orthorhombic silicon monoselenide (Pmna, #53) / r²SCAN / cell volume per atom 27.9 A^3/atom
rhombohedral Li5MgIn2 (R-3m, #166) / r²SCAN / cell volume per atom 18.5 A^3/atom
orthorhombic Tm6Ni2Si (Immm, #71) / r²SCAN / cell volume per atom 22.7 A^3/atom
gamma-titanium aluminide (P4/mmm, #123) / r²SCAN / cell volume per atom 16.2 A^3/atom
monoclinic indium disilicate (P2_1/c, #14) / r²SCAN / cell volume per atom 11.9 A^3/atom; vs experiment: In2Si2O7 (C2/m): volume = 11.89 Å³/atom (300 K, diffraction)
hexagonal TaReSi (P-62m, #189) / r2SCAN+rVV10 / cell volume per atom 14.6 A^3/atom
orthorhombic NaBa4Cd3 (Pmmm, #47) / r²SCAN / cell volume per atom 40.3 A^3/atom
MgSiO3 (Pm-3m) / r²SCAN / cell volume per atom 8.5 A^3/atom; vs experiment: MgSiO3 (Pbca): volume = 10.40 Å³/atom (diffraction)
LiGeTe2 (P-1) / r²SCAN / cell volume per atom 29.3 A^3/atom
orthorhombic Mg2ZnSe2S (Cmc2_1, #36) / r²SCAN / cell volume per atom 23.9 A^3/atom
trigonal PbMn2Cl6 (P-31m, #162) / r2SCAN+U+rVV10 / cell volume per atom 25.4 A^3/atom
rhombohedral BaHgO2 (R-3m, #166) / r2SCAN+rVV10 / cell volume per atom 23.4 A^3/atom; vs experiment: BaHgO2 (P6322): volume = 20.59 Å³/atom (diffraction)
cubic AuBe2 (Fd-3m, #227) / r²SCAN / cell volume per atom 10.9 A^3/atom
CuGaSeS (I212121) / r2SCAN+rVV10 / cell volume per atom 19.9 A^3/atom
rhombohedral InSbTe3 (R3m, #160) / r2SCAN+rVV10 / cell volume per atom 32.1 A^3/atom
monoclinic calcium gallate / r2SCANh / cell volume per atom 13.2 A^3/atom; vs experiment: volume = 13.29 Å³/atom (diffraction)
tetragonal Mg8Ag (I4/mmm, #139) / r²SCAN / cell volume per atom 21.4 A^3/atom
triclinic Ge(OH)Br (P-1, #2) / r2SCAN+rVV10 / cell volume per atom 17.7 A^3/atom
orthorhombic CaCu2O3 (Cmmm, #65) / r2SCAN+U / cell volume per atom 11.9 A^3/atom
InGa3O6 (Cm) / r2SCANh / cell volume per atom 11.6 A^3/atom
ThZr4 (I4/m) / r²SCAN / cell volume per atom 24.9 A^3/atom
tetragonal Co2Al3 (I4/mmm, #139) / r²SCAN / cell volume per atom 12.2 A^3/atom
monoclinic CuPtTe4 (P2/m, #10) / r2SCAN+rVV10 / cell volume per atom 24.3 A^3/atom
orthorhombic La3As2Se (Immm, #71) / r²SCAN / cell volume per atom 29.3 A^3/atom